{"compound": "CdHgAs2P2", "space_group": "No. 7", "method": "r²SCAN+rVV10", "volume [Å³/atom]": 24.8}
{"compound": "Be2GeS4", "space_group": "No. 111", "method": "r²SCAN", "volume [Å³/atom]": 17.3}
{"compound": "Ti6LiN7", "space_group": "No. 148", "method": "r²SCAN", "volume [Å³/atom]": 9.3}
{"compound": "RuCa2C6", "space_group": "No. 166", "method": "HSE", "volume [Å³/atom]": 16.2}
{"compound": "hafnium pyrovanadate", "space_group": "No. 205", "method": "r²SCAN+U", "volume [Å³/atom]": 17.5, "experiment": "volume = 16.77 Å³/atom (diffraction)"}
{"compound": "Sc12Ni3N12H2", "space_group": "No. 71", "method": "r²SCAN", "volume [Å³/atom]": 10.7}
{"compound": "Ru4ThB4", "space_group": "No. 142", "method": "r²SCAN", "volume [Å³/atom]": 11.9}
{"compound": "Zn3BeSi2O8", "space_group": "C2", "method": "r²SCAN", "volume [Å³/atom]": 10.4}
{"compound": "SnTa2O6", "space_group": "Cm", "method": "r²SCAN", "volume [Å³/atom]": 13.9, "experiment": "SnTa2O6 (Cc): volume = 12.85 Å³/atom (diffraction)"}
{"compound": "Os2VSi", "space_group": "Fm-3m", "method": "r²SCAN", "volume [Å³/atom]": 13.1}
{"compound": "Mg2GaWO6H5Se2", "space_group": "No. 6", "method": "r²SCAN+rVV10", "volume [Å³/atom]": 10.7}
{"compound": "NaY2S3", "space_group": "P63/mmc", "method": "r²SCAN", "volume [Å³/atom]": 22.3}
{"compound": "Be3Au2", "space_group": "No. 63", "method": "r²SCAN", "volume [Å³/atom]": 12.0}
{"compound": "AlIn3O6", "space_group": "No. 148", "method": "HSE", "volume [Å³/atom]": 11.8}
{"compound": "Na2CrO2", "space_group": "P-3m1", "method": "r²SCAN", "volume [Å³/atom]": 13.4}
{"compound": "Cu3KS2", "space_group": "No. 164", "method": "r²SCAN+rVV10", "volume [Å³/atom]": 22.3, "experiment": "Cu3KS2 (C2/m): volume = 18.23 Å³/atom (diffraction)"}